## HfSn<sub>3</sub>S<sub>7</sub>Se (#156)
PET-MAD-S 1.6+D3(BJ) (machine-learned potential) results
remark: without LO-TO splitting
top optical phonon: 370 cm⁻¹

## Mg<sub>3</sub>ZnO<sub>4</sub> (#221), strained +2.4% in shear between [001] and [110]
PET-OMAD-S (machine-learned potential) results
remark: without LO-TO splitting
top optical phonon: 524 cm⁻¹

## half-Heusler YNiBi
PET-OMAD-S (machine-learned potential) results
remark: without LO-TO splitting
top optical phonon: 186 cm⁻¹

## naquite (iron monosilicide)
DFT (PBEsol) results
remark: without LO-TO splitting
top optical phonon: 482 cm⁻¹
experimental value: highest zone-centre phonon = 436 cm⁻¹ (cubic B20, Raman scattering)

## Cu<sub>3</sub>Sc<sub>2</sub>AlO<sub>6</sub> (#12)
SevenNet-0 (machine-learned potential) results
remark: without LO-TO splitting
top optical phonon: 680 cm⁻¹

## germanium-I
GFN1-xTB (tight binding) results
remark: without LO-TO splitting
top optical phonon: 228 cm⁻¹
experimental value: highest zone-centre phonon = 300.6 cm⁻¹ (diamond, Raman)

## TaNb2Si3C6 (P3m1)
PET-MAD-S 1.6 (machine-learned potential) results
remark: without LO-TO splitting
top optical phonon: 858 cm⁻¹

## RuNi<sub>3</sub>Si<sub>4</sub> (#146)
PET-OMat-S (machine-learned potential) results
remark: without LO-TO splitting
top optical phonon: 407 cm⁻¹

## 2H-silver, (0001) in-plane biaxial strain of +1.5%
PET-OMat-S (machine-learned potential) results
remark: without LO-TO splitting
top optical phonon: 160 cm⁻¹

## PbSn<sub>2</sub>Se<sub>3</sub> (#164)
DFT (PBE) results
remark: without LO-TO splitting
top optical phonon: 151 cm⁻¹

## CaCd<sub>2</sub>As<sub>2</sub> (#164), (0001) plane strained biaxially by +3%, remaining dimensions unchanged
MACE-MPA-0 (machine-learned potential) results
remark: without LO-TO splitting
top optical phonon: 148 cm⁻¹

## zirconium silicon telluride (ZrSiTe) (#129)
DFT (PBE) results
remark: without LO-TO splitting
top optical phonon: 325 cm⁻¹

## Sr<sub>2</sub>CP<sub>2</sub>Cl<sub>2</sub> (#12), (001) in-plane biaxial strain of -2%
PET-OMat-S+D3(BJ) (machine-learned potential) results
remark: without LO-TO splitting
top optical phonon: 1311 cm⁻¹

## CdS (P63mc), on the lattice of CdSe
r2SCAN+SOC results
remark: without LO-TO splitting
top optical phonon: 246 cm⁻¹
experimental value: CdS (F-43m): highest zone-centre phonon = 246 cm⁻¹ (film, 4.1 nm, 100 K, in situ resonant Raman)

## Pb<sub>2</sub>AlNbO<sub>6</sub> (#123)
MACE-MPA-0 (machine-learned potential) results
remark: without LO-TO splitting
top optical phonon: 655 cm⁻¹

## TiPtSi<sub>2</sub> (#123)
MACE-MPA-0 (machine-learned potential) results
remark: without LO-TO splitting
top optical phonon: 231 cm⁻¹

## Li2AgSn (Fm-3m)
DFT (PBEsol) results
remark: without LO-TO splitting
top optical phonon: 356 cm⁻¹

## Ca2TiSnO6 (Pmm2)
MACE-MPA-0 (machine-learned potential) results
remark: without LO-TO splitting
top optical phonon: 744 cm⁻¹

## PbTiO3 (Amm2), +0.75% biaxial strain in the (001) plane
DFT (PBE) results
remark: without LO-TO splitting
top optical phonon: 585 cm⁻¹
experimental value: unstrained PbTiO3 (tetragonal, P4mm): highest zone-centre phonon = 794 cm⁻¹ (single crystal, A1(LO3) mode, Raman)

## O2-lithium cobalt oxide, (0001) plane strained biaxially by -2.25%, remaining dimensions unchanged
DFT (PBEsol) results
remark: without LO-TO splitting
top optical phonon: 666 cm⁻¹
experimental value: unstrained LiCoO2 (R-3m): highest zone-centre phonon = 594 cm⁻¹ (powder, Raman mapping)

## cubic CsPbBr3 (Pm-3m)
CHGNet 0.3.0+D3(BJ) (machine-learned potential) results
remark: without LO-TO splitting
top optical phonon: 115 cm⁻¹

## HgBe<sub>5</sub>Te<sub>6</sub> (#8)
DFT (PBEsol) results
remark: without LO-TO splitting
top optical phonon: 489 cm⁻¹

## TlInSe<sub>3</sub> (#160)
DFT-LDA results
remark: without LO-TO splitting
top optical phonon: 173 cm⁻¹

## magnesium titanate (MgTiO<sub>3</sub>) (#12)
SevenNet-0 (machine-learned potential) results
remark: without LO-TO splitting
top optical phonon: 823 cm⁻¹
experimental value: MgTiO3 (R-3): highest zone-centre phonon = 714 cm⁻¹ (powder, 293 K, Raman spectroscopy)

## MgHF (#216)
DFT-LDA results
remark: without LO-TO splitting
top optical phonon: 1045 cm⁻¹

## phosphorus (P) (#64)
DFT-LDA results
remark: without LO-TO splitting
top optical phonon: 456 cm⁻¹
experimental value: highest zone-centre phonon = 467 cm⁻¹ (orthorhombic A17 black phosphorus, Raman)

## MoRu (#187), external pressure of 5 GPa
DFT (PBEsol) results
remark: without LO-TO splitting
top optical phonon: 177 cm⁻¹

## LuScGaN<sub>3</sub> (#107)
PET-OMAD-S (machine-learned potential) results
remark: without LO-TO splitting
top optical phonon: 646 cm⁻¹

## platinum silicide (PtSi) (#198)
WC results
remark: without LO-TO splitting
top optical phonon: 313 cm⁻¹

## B2NP (P-6m2)
GFN1-xTB (tight binding) results
remark: doubtful: it relaxed to a cell whose proportions differ from the given one's by over 8%; without LO-TO splitting
top optical phonon: 1362 cm⁻¹

## zirconium(IV) nitride (Zr<sub>3</sub>N<sub>4</sub>) (#227)
DFT (PBE) results
remark: without LO-TO splitting
top optical phonon: 760 cm⁻¹

## ScInGa<sub>2</sub>O<sub>6</sub> (#164)
MACE-MPA-0+D3(BJ) (machine-learned potential) results
remark: without LO-TO splitting
top optical phonon: 653 cm⁻¹